(100)-oriented InGaTe₃ surface (C2, no. 5), thickness t = 12.8 Å
functional: DFT (r2SCAN)
calculated minimum direct band gap: 0.350 eV

(001)-oriented orthorhombic antiperovskite Sr₃SiO surface, thickness t = 10.6 Å
functional: hybrid DFT (HSE06)
calculated minimum direct band gap: 0.457 eV
experiment: bulk Sr3SiO (Pnma): band gap = 0.84 eV (powder, diffuse reflectance)

LiO₂Cl (P4₂/ncm, no. 138)
functional: HSE06+D3
calculated minimum direct band gap: 4.531 eV

AgCuIn₂Te₄ (I4̄2m, no. 121)
functional: N12-SX
calculated minimum direct band gap: 0.672 eV

Pb3Sn2Se2Te3 (C2/m), (100) surface, 12.8 Å film
functional: hybrid DFT (HSE06)
calculated minimum direct band gap: 0.773 eV

CaHI (P4/nmm), sheet, 3 layers
functional: HSE06+D3
remark: doubtful: the cell may not be fully relaxed
calculated minimum direct band gap: 4.735 eV

InP (P42/mnm), (001) surface, 10.4 Å film
functional: hybrid DFT (HSE06)
calculated minimum direct band gap: 1.426 eV
experiment: bulk InP (F-43m): band gap = 1.35 eV (300 K)

potassium dititanate (K₂Ti₂O₅) (C2/m, no. 12), (010) slab, thickness t = 3.8 Å
functional: r²SCAN+D3(BJ)-ATM
calculated minimum direct band gap: 4.057 eV

KLi2SbSe4 (I-42m), (100) surface, 10.5 Å film
functional: DFT (r2SCAN)
calculated minimum direct band gap: 1.845 eV

(010)-oriented GaAl₂AsSb₂ surface (Cm, no. 8), thickness t = 8.5 Å
functional: DFT (PBEsol)
calculated minimum direct band gap: 0.878 eV

tin selenide (SnSe) (I4/m, no. 87), (110) slab, thickness t = 12.1 Å
functional: mBEEF
calculated minimum direct band gap: 1.629 eV
experiment: bulk SnSe (orthorhombic layered Pmcn, Pnma): smallest direct gap = 1.05 eV (300 K, polarised white-light reflection/transmission)

(100)-oriented RbZnInAs₂ surface (C2/m, no. 12), thickness t = 13.5 Å
functional: HISS
calculated minimum direct band gap: 1.157 eV

CaMg5As4 (P-3m1)
functional: rev-vdW-DF2
calculated minimum direct band gap: 1.207 eV

(010)-oriented SrLaCuSe₃ surface (P2₁/m, no. 11), thickness t = 6.2 Å
functional: HISS+SOC
calculated minimum direct band gap: 2.276 eV

CdZn3S3Te (Cm), (010) surface, 4.0 Å film
functional: hybrid DFT (HSE06)
calculated minimum direct band gap: 3.745 eV

Sr₂HfTe₄ (Pbam, no. 55)
functional: hybrid DFT (HSE06)
calculated minimum direct band gap: 1.045 eV

Sc2InAlN4 (P4mm)
functional: HISS
calculated minimum direct band gap: 2.072 eV

(100)-oriented FrNaH₂ surface (P4/nmm, no. 129), thickness t = 9.0 Å
functional: HISS
calculated minimum direct band gap: 3.705 eV

(112̄0)-oriented Cd₂Zn₂S₃Te surface (R3m, no. 160), thickness t = 4.0 Å
functional: N12-SX
calculated minimum direct band gap: 3.421 eV

aluminum telluride (Al₂Te₃) (Cc, no. 9)
functional: sX-LDA
calculated minimum direct band gap: 1.951 eV
experiment: Al2Te3 (hexagonal, P63mc): band gap = 2.2 eV

(100)-oriented HgZn₄Te₅ surface (I4̄m2, no. 119), thickness t = 6.5 Å
functional: hybrid DFT (HSE06)
calculated minimum direct band gap: 2.094 eV

(010)-oriented InGa₃AlSb₅ surface (Cm, no. 8), thickness t = 8.8 Å
functional: hybrid DFT (HSE06)
calculated minimum direct band gap: 1.231 eV

(010)-oriented Ga₂AlPAs₂ surface (Imm2, no. 44), thickness t = 17.8 Å
functional: MS2
calculated minimum direct band gap: 1.726 eV

PbSn2Se2Te (P3m1), (11-20) surface, 4.3 Å film
functional: HISS+SOC
calculated minimum direct band gap: 1.818 eV